PdAgZn (I4mm) was studied in r2SCAN+rVV10, where its density of states within about 0.2 eV of the Fermi level equals 0.290 states/eV per atom and its mean Fermi velocity equals 8.868 10⁵ m/s.
BaScAl (P4/nmm) (on the lattice of BaScSn) was studied in WC, where its density of states within about 0.2 eV of the Fermi level equals 0.806 states/eV per atom.
Within vdW-DF2, Ag2ZnGeTe4 (I-42m) is found to have a density of states within about 0.2 eV of the Fermi level of 0.327 states/eV per atom.
WAs2 (C2/m) (+3% uniaxial strain along [010], other dimensions held) was studied in HSE06 hybrid DFT, where its density of states within about 0.2 eV of the Fermi level equals 0.257 states/eV per atom, its energy relative to the unstrained cell equals 11.50 meV/atom and its uniaxial stress, positive in tension equals 6.910 GPa.
LaPt4Zn (F-43m) was studied in r2SCAN+D3(BJ), where its density of states within about 0.2 eV of the Fermi level equals 0.332 states/eV per atom.
Within rev-vdW-DF2, Sn5Ge2Si3 (R3m) is found to have a density of states within about 0.2 eV of the Fermi level of 0.175 states/eV per atom.
Within MGGAC, Pt ((111) plane strained biaxially by +1.5%) is found to have a density of states within about 0.2 eV of the Fermi level of 1.630 states/eV per atom, a mean Fermi velocity of 4.292 10⁵ m/s, a Drude plasma energy (mean over directions) of 8.655 eV, a Drude plasma energy (in the basal plane) of 8.361 eV, a Drude plasma energy (along c) of 9.215 eV and a resistivity times mean free path, ρλ (mean over directions) of 3.959 10⁻¹⁶ Ω m². Experimentally, unstrained Pt (Fm-3m) has a plasma energy of 6.6 eV (300 K, infrared Drude fit) and a plasma energy of 5.15 eV (Drude fit by eye to infrared optical constants).
ordered Sn0.125Ge0.875 (I-42m) was studied in r2SCAN+rVV10+SOC, where its density of states within about 0.2 eV of the Fermi level equals 0.010 states/eV per atom.